{"formula": "W5Si2B", "sg": "I4/mcm", "xc": "r2SCAN", "density [g/cm³]": 15.15, "energy above competing phases [meV/atom]": 72, "cohesive energy [eV/atom]": 7.07, "states at Fermi level [per eV per atom]": 0.40}
{"formula": "PbGe2O6", "sg": "No. 12", "xc": "HSE06", "calculated band gap [eV]": 1.77}
{"formula": "BaRh2SnGe (barium rhodium tin germanide)", "sg": "No. 107", "xc": "r2SCAN", "density [g/cm³]": 7.74, "cohesive energy [eV/atom]": 4.75, "states at Fermi level [per eV per atom]": 0.25}
{"formula": "Ti6Si2B", "sg": "No. 189", "xc": "PBE", "shear modulus [GPa]": 103, "Young's modulus [GPa]": 252}
{"formula": "ZrVSi (zirconium vanadium silicide)", "sg": "No. 129", "xc": "r2SCAN", "volume [Å³/atom]": 16.3, "observed": "volume 16.41 Å³/atom (diffraction)"}
{"formula": "FeOsCl8", "sg": "Immm", "xc": "HSE06", "calculated band gap [eV]": 1.58}
{"formula": "Al3B2P5O20", "sg": "No. 4", "xc": "DD-r2SCANH", "excess of the least direct gap over the band gap by DD-r2SCANH [eV]": 0.06}
{"formula": "α-Li3N", "xc": "r2SCAN", "formation energy [eV/atom]": -0.45, "observed": "formation enthalpy -165 kJ/mol, or -0.428 eV/atom (298 K)"}
{"formula": "BaAgH3 (barium silver hydride)", "sg": "No. 221", "xc": "HSE06", "net magnetic moment [μB/atom]": 0.00}
{"formula": "BaTaNbO6 (barium tantalum niobium oxide)", "sg": "No. 149", "xc": "r2SCAN", "density [g/cm³]": 5.98, "energy above competing phases [meV/atom]": 17, "cohesive energy [eV/atom]": 6.90}
{"formula": "Mg3CdS4 (magnesium cadmium sulfide)", "sg": "No. 65", "xc": "r2SCAN", "electronic permittivity by r2SCAN": 5.48}
{"formula": "Y2NiFeO6", "sg": "P21/c", "xc": "r2SCAN+U", "formation energy [eV/atom]": -2.68}
{"formula": "ZrBa2CsS4F", "sg": "No. 140", "xc": "r2SCAN", "density [g/cm³]": 4.02, "cohesive energy [eV/atom]": 4.87}
{"formula": "NaAuF2 (sodium gold fluoride)", "sg": "No. 166", "xc": "r2SCAN+rVV10", "volume [Å³/atom]": 14.5}
{"formula": "LaB2C2", "sg": "P4/mbm", "xc": "r2SCAN+rVV10", "net magnetic moment [μB/atom]": 0.00}
{"formula": "Lu2CuS2O14Te2", "sg": "No. 2", "xc": "r2SCAN", "density [g/cm³]": 5.38, "energy above competing phases [meV/atom]": -7, "cohesive energy [eV/atom]": 4.95}
{"formula": "NbIBr3", "sg": "No. 5", "xc": "r2SCAN", "electronic permittivity by r2SCAN": 6.00}
{"formula": "Cu8In2S9", "sg": "P-3m1", "xc": "r2SCAN", "calculated band gap [eV]": 0.00}
{"formula": "KNa2NbO4", "sg": "I-42m", "xc": "r2SCAN", "volume [Å³/atom]": 16.0}
{"formula": "Dy2NiO4 (dysprosium nickel oxide)", "sg": "No. 64", "xc": "r2SCAN+U", "volume [Å³/atom]": 12.1}
{"formula": "GdMg2Pd", "sg": "Cmcm", "xc": "PBE", "bulk modulus [GPa]": 57}
{"formula": "Ag5Zn2Fe3O10 (silver zinc iron oxide)", "sg": "No. 12", "xc": "r2SCAN", "largest atomic moment [μB]": 3.82, "magnetisation [T]": 0.62}
{"formula": "Ti-Co-Pt compound TiCo2Pt", "sg": "No. 123", "xc": "r2SCAN", "largest atomic moment [μB]": 1.44, "magnetisation [T]": 0.42, "size of the spin polarisation at Fermi level [%]": 90}
{"formula": "NaPb3", "sg": "P63/mmc", "xc": "LDA", "formation energy [eV/atom]": -0.12}